[DFT-PBEsol] CoPd [Pmma], +3% biaxial strain in the (001) plane, other dimensions held: N(E) within ~0.2 eV of EF = 1.211 states/eV per atom, mean Fermi velocity ⟨vF⟩ = 2.477 10⁵ m/s, degree of spin polarisation around EF = -77.08 %, largest on-site spin moment = 1.959 Bohr magnetons, magnetocrystalline anisotropy energy (positive for an easy axis) = 0.013 meV/atom, magneto-crystalline anisotropy energy (MAE) per volume (positive values favour an easy axis) = 0.159 MJ/m³ [measured: unstrained CoPd (alloy, Fm-3m): ordered moment 2 μB (for Co, neutron diffuse scattering)]
[DFT (LDA)] trigonal Mn-Ta-Nb compound MnTaNb [P3m1, no. 156]: N(E) within ~0.2 eV of EF = 0.739 states/eV per atom, mean Fermi velocity ⟨vF⟩ = 4.475 10⁵ m/s
[DFT-r2SCAN] Zr3PbC [Cmcm], on the lattice of Zr3GaC: N(E) within ~0.2 eV of EF = 0.476 states/eV per atom
[DFT-PBEsol] orthorhombic aluminum bismuth sulfide (AlBiS) [Cmc2_1, no. 36]: N(E) within ~0.2 eV of EF = 0.129 states/eV per atom
[DFT-r2SCAN] cubic Laves phase TaBe2: N(E) within ~0.2 eV of EF = 0.552 states/eV per atom
[DFT-PBEsol] hexagonal Hf4AlC2Se [P-6m2, no. 187], biaxially strained by +1.5% in the (0001) plane, cell otherwise fixed: N(E) within ~0.2 eV of EF = 0.193 states/eV per atom, total energy per atom referenced to zero strain = 7.733 meV/atom, mean biaxial stress (tension positive) = 5.441 GPa
[BLYP] hexagonal yttrium selenide (YSe) [P6_3mc, no. 186] (remark: doubtful: it relaxed to a cell whose proportions differ from the given one's by over 8%): N(E) within ~0.2 eV of EF = 1.624 states/eV per atom, mean Fermi velocity ⟨vF⟩ = 1.845 10⁵ m/s, G_VRH = 3.81 GPa, Young's modulus (Voigt–Reuss–Hill average) = 11.11 GPa, total energy with respect to the NaCl-type structure = 352.5 meV/atom, Poisson's ratio (Hill) = 0.456
[DFT-PBEsol] CrRu3 [Imm2]: N(E) within ~0.2 eV of EF = 0.980 states/eV per atom, mean Fermi velocity ⟨vF⟩ = 4.124 10⁵ m/s